Calculated properties

crystal, space group, system, theory, remark, result, experimental value
ordered Ga₀.₂Sc₀.₆Al₀.₂N, #160, -, MACE-MPA-0 (machine-learned potential), -, lowest optical phonon at the zone centre (negative if imaginary) 95.52 cm⁻¹, -
YB₆ (yttrium boride), #221, -, PBE, -, bulk modulus 173 GPa, "bulk modulus = 165.9 GPa (cubic CaB6-type, 300 K, synchrotron X-ray diffraction in diamond anvil cell)"
Zn4HfSiO8, I-4, -, PBE, -, calculated band gap 2.5 eV, -
CuCl2, -, sheet, PBE, -, largest spin moment on one atom 0.058 μB, -
Hf₂NbCr₂N₅ (hafnium niobium chromium nitride), #160, -, MACE-MPA-0 (machine-learned potential), -, bulk modulus 242 GPa, -
ScBi₂FeO₆ (scandium bismuth iron oxide), #146, -1% biaxial strain parallel to (0001), PBE, doubtful, mean electron effective mass 3.79 electron masses, -
Ga2AlN3, P3m1, -2% uniaxial strain along [11-20], HSE06@PBE, -, calculated band gap 3.6 eV, "Ga2AlN3 (alloy, P63mc): band gap = 4.09 eV (film, photoluminescence peak)"
Fe4Co, Fmmm, -, PBEsol, doubtful, density of states within about 0.2 eV of the Fermi level 0.853 states/eV per atom, -
SnS₂ (tin sulfide), #227, -, PBEsol, -, calculated band gap 1.1 eV, "SnS2 (hexagonal, P-3m1): band gap = 2.3 eV"
cubic CsPbBr3, Pm-3m, -, LDA, -, calculated band gap 1.2 eV, -
TiCoAl2, P4/mmm, -, MACE-MPA-0 (machine-learned potential), -, lowest optical phonon at the zone centre (negative if imaginary) 172.4 cm⁻¹, -
ordered GeS₀.₂₅Se₀.₂₅Te₀.₅, #6, -0.8% biaxial strain parallel to (001), HSE06, -, calculated smallest direct gap 1.061 eV, -
Mo1 Se1 Te1, #156, -, PET-OMat-S (machine-learned potential), doubtful: it includes the strain energy of another functional's geometry, formation energy -0.3 eV per atom, -
ordered Ta₀.₅Nb₀.₅P, #187, -, PET-OMAD-S (machine-learned potential), -, lowest optical phonon at the zone centre (negative if imaginary) 141.2 cm⁻¹, -
ordered Sn₁.₅Ge₀.₅SiN₄, #6, +3% biaxial strain parallel to (001), PET-OMAD-S+D3(BJ) (machine-learned potential), -, volume 14 Å³ per atom, -
BiSb3Se2Te4, R3m, -4.5% biaxial strain in the (0001) plane, LDA, -, volume 29 Å³ per atom, -
Ba1 O6 Sn1 Sr1 Zr1, #129, -, MACE-MPA-0 (machine-learned potential), -, transverse speed of sound in a polycrystal 3.730 km/s; elastic Debye temperature 503.6 K, -
BaSrZr2O6, R3m, -, MACE-MPA-0 (machine-learned potential), -, lowest optical phonon at the zone centre (negative if imaginary) -135.0 cm⁻¹, -
FeCoB₂ (iron cobalt boride), #119, -, PET-OMat-S (machine-learned potential), -, elastic constant C44 167.5 GPa, -
Hf2Zr2TiN5, R-3m, -, PBEsol, -, lattice constant a 3.160 Å; lattice constant c 38.66 Å; density 9.795 g/cm³; mean distance to the nearest neighbour 2.219 Å; shortest distance from N to its first shell of neighbours 2.180 Å; longest distance from N to its first shell of neighbours 2.293 Å, -
ordered Mg₀.₅Hg₀.₅S, #160, -0.8% [112̄0] uniaxial strain, LDA, -, volume 23 Å³ per atom, -
TaMoSe₄ (tantalum molybdenum selenide), -, isolated sheet, PBEsol, -, density of states within about 0.2 eV of the Fermi level 0.578 states/eV per atom, -
Fe3NiO4, Pmmm, +1% biaxial strain in the (001) plane, PBEsol, -, longest distance from O to its first shell of neighbours 2.136 Å; strain normal to the (001) plane -1.423 %, -
Hg2Zn3S4Se, Imm2, +4.5% shear strain between [100] and [010], LDA (VWN), -, calculated band gap 0.3 eV, -
Se1 Te5 Zn6, #156, -, PBEsol, -, mean electron effective mass 0.11 electron masses, -
cubic perovskite PbGeO₃, -, -, WC, doubtful, density of states within about 0.2 eV of the Fermi level 0.025 states/eV per atom, -
CoPtSi₂ (cobalt platinum silicide), #26, "under biaxial strain of +2.25% in the (001) plane, other dimensions fixed", optB88-vdW, -, calculated band gap 0.0 eV, -
Cs₃Bi₂Br₉ (cesium bismuth bromide), #164, +4.5% axial strain along [11̄00] at fixed cross-section, PBE+D4, -, mean electron effective mass 0.41 electron masses, -
MnAl intermetallic, #221, -, PBE, not the ground state, density 5.152 g/cm³; mean distance to the nearest neighbour 2.579 Å; lattice constant a 2.978 Å; mean distance from the Al site to its 8 nearest neighbours 2.579 Å, "a = 2.98 Å (CsCl type); MnAl (τ (L1_0), P4/mmm): density = 5.2 g/cm³"
ordered Mg₀.₂₅Cd₀.₇₅MnO₂, #156, -, CHGNet 0.3.0 (machine-learned potential), not the ground state, volume 15 Å³ per atom, -
NbAs (niobium arsenide), #187, -, CHGNet 0.3.0 (machine-learned potential), -, volume 18 Å³ per atom, NbAs (I41md): volume = 17.39 Å³/atom (diffraction)
PtNiCu₂Al₄ intermetallic, #47, -, PBE, -, calculated band gap 0.0 eV, -